| crystal | space group | system | functional | calculated smallest direct gap [eV] | observed |
|---|---|---|---|---|---|
| magnesite (magnesium carbonate) | R-3c, no. 167 | - | r2SCAN | 6.315 | - |
| K3OI | Pm-3m | - | PBEsol+D3(BJ) | 1.254 | - |
| 3C-silicon carbide | - | (001) biaxial strain, ε = -0.5% | HSEsol | 5.697 | unstrained SiC (cubic, F-43m): smallest direct gap = 6.0 eV (300 K) |
| wurtzite boron phosphide | - | - | GW (G₀W₀@PBEsol) | 3.589 | BP (F-43m): smallest direct gap = 4.25 eV (film, photo- and electroreflectance) |